Compound & Space group & Case & Method & Remark & Result & experimental value \\
\hline
SrTiO3 & P4mm & at 20 GPa & PET-OMat-S (machine-learned potential) & - & average volume per atom 11.1 Å³ per atom & SrTiO3 (Pm-3m) at ambient pressure: volume 11.85 Å³/atom (diffraction) \\
MnNi$_{3}$O$_{4}$ & #10 & +2% biaxial strain in the (001) plane & GGA-PBEsol & - & near-Fermi-level density of states (DOS, window half-width ≈ 0.4 eV) 0.416 states/eV per atom; strain energy per atom 6.920 meV/atom; average in-plane normal stress (+ tensile, − compressive) 5.920 GPa & - \\
cubic PbTiO3 & Pm-3m & - & PBEsol+U & - & average volume per atom 12.3 Å³ per atom & PbTiO3 (P4mm): volume 12.62 Å³/atom (298 K, diffraction) \\
rock salt LiBr & - & - & PET-OMat-S (machine-learned potential) & - & average volume per atom 20.9 Å³ per atom & volume 20.81 Å³/atom (diffraction) \\
matlockite-type SrFCl & - & +2.4% biaxial strain in the (001) plane & GGA-PBE & - & strain energy per atom 4.386 meV/atom; average in-plane normal stress (+ tensile, − compressive) 1.363 GPa & - \\
RuNiAl$_{2}$ & #139 & - & TPSS & - & computed bandgap 0.00 eV & - \\
Cu$_{2}$ThN$_{2}$ & #147 & at 6 GPa & r²SCAN & doubtful & directional harmonic mean hole mass ⟨1/m$_{h}$*⟩⁻¹ 1.176 m0 & - \\
HfSeTe & - & 2D slab, +1.5% biaxial strain in its plane & GGA-PBEsol & without LO-TO splitting & maximum zone-center phonon frequency (no LO-TO splitting) 204 cm-1 & - \\
bulk Janus 3R-MoSSe & - & - & DFT-LDA & - & average volume per atom 18.3 Å³ per atom & - \\
InSbO$_{4}$ & #115 & at 2 GPa & GGA-PBEsol & - & a-axis lattice constant 3.541 Å; lattice constant c 5.394 Å; D$_{calc}$ 7.378 g cm⁻³; average nearest-neighbor distance 2.055 Å; ⟨d$_{NN}$⟩ (Sb site, 4-fold coordination) 2.011 Å & InSbO4 (monoclinic) at ambient pressure: density 6.89 g/cm³ \\
Cd$_{4}$S$_{3}$Se & #215 & +2% uniaxial strain along [110] & GGA-PBE & - & D$_{calc}$ 4.779 g cm⁻³; average nearest-neighbor distance 2.590 Å; smallest first-neighbour distance of cadmium 2.579 Å; longest Cd bond length in the first coordination shell 2.669 Å; mean strain normal to the load axis -0.702 % & - \\
TiTaSi$_{4}$ & #22 & - & PET-OMAD-S (machine-learned potential) & - & average volume per atom 14.1 Å³ per atom & - \\
Mn$_{3}$AlC & #221 & spins alternating (111) planes & GGA-PBE & - & D$_{calc}$ 6.090 g cm⁻³; average nearest-neighbor distance 2.058 Å & - \\
CsFe$_{2}$SiAs & #107 & spins alternating (110) planes & optB88-vdW & - & near-Fermi-level density of states (DOS, window half-width ≈ 0.4 eV) 1.011 states/eV per atom; largest local spin magnetic moment μ$_{spin}$ 0.681 Bohr magnetons & - \\
monoclinic AlNbO4 & C2/m & - & GGA-PBE & - & average volume per atom 12.0 Å³ per atom & - \\
TiGeSi & #22 & -2% uniaxial strain along [001] & PET-OMat-S (machine-learned potential) & - & average volume per atom 15.0 Å³ per atom & - \\
AuAgO$_{8}$Br$_{2}$ & #160 & at 3 GPa & PBE+D3 & - & computed bandgap 0.82 eV & - \\
MnS & #166 & +1.6% uniaxial strain along [0001], other dimensions held & revPBE+U & - & net magnetic moment μ 0.00 Bohr magnetons per atom & - \\
Ti$_{3}$Ni$_{3}$GeSi$_{2}$ & #189 & at 12 GPa & GGA-PBEsol & - & near-Fermi-level density of states (DOS, window half-width ≈ 0.2 eV) 0.592 states/eV per atom & - \\
Ba2InBi & Amm2 & +3.6% shear strain between [100] and [001] & r²SCAN & - & near-Fermi-level density of states (DOS, window half-width ≈ 0.2 eV) 0.513 states/eV per atom; average Fermi velocity 3.371 10⁵ m/s & - \\
MnS$_{2}$ & #205 & - & LAK & - & computed bandgap 0.00 eV & - \\
CaSi$_{6}$ & #63 & - & PBE+D3 & - & near-Fermi-level density of states (DOS, window half-width ≈ 0.4 eV) 0.251 states/eV per atom & - \\
Hg$_{4}$SnSe$_{5}$ & #139 & - & GGA-PBEsol & - & near-Fermi-level density of states (DOS, window half-width ≈ 0.2 eV) 0.338 states/eV per atom & - \\
InGa$_{3}$O$_{6}$ & #146 & - & DFT-LDA & doubtful & directional harmonic mean hole mass ⟨1/m$_{h}$*⟩⁻¹ 1.492 m0 & - \\